According to r²SCAN+rVV10, Zr3Ir (I-42m) has a mean atomic volume of 21 A^3/atom. Experiment gives it a volume of 20.59 Å³/atom (diffraction).
At the r2SCAN meta-GGA level, hexagonal HgPbBi (P6̄m2, #187) shows a mean atomic volume of 30 A^3/atom.
At the r2SCAN meta-GGA level, orthorhombic ZrTi₃H₄ (Fmmm, #69) shows a mean atomic volume of 11 A^3/atom.
According to r2SCAN meta-GGA, orthorhombic RbIrO₃ (Cmcm, #63) has a mean atomic volume of 14 A^3/atom.
At the r2SCAN meta-GGA level, monoclinic AcTeSe (P2₁/c, #14) shows a mean atomic volume of 32 A^3/atom.
According to r²SCAN+rVV10, RbNbOBr4 (C2) has a mean atomic volume of 28 A^3/atom.
At the rev-vdW-DF2 level, tetragonal Hg₂IBr (I4mm, #107) shows a mean atomic volume of 33 A^3/atom.
According to r2SCAN meta-GGA, ScF3 (Pnma) has a mean atomic volume of 11 A^3/atom. When ScF3 (Pm-3m) is measured, the volume is 16.15 Å³/atom (300 K, diffraction).